First-principles data

Task: estimate the GGA-PBEsol result for gallium(III) arsenide (GaAs) in P6₃/mmc.
Answer: volume 19 Å³ per atom
Measurements on GaAs (F-43m) find a volume of 22.59 Å³/atom (diffraction).

Task: estimate the GGA-PBE result for CuIn₂Ni₃ in P6̄m2.
Answer: volume 15 Å³ per atom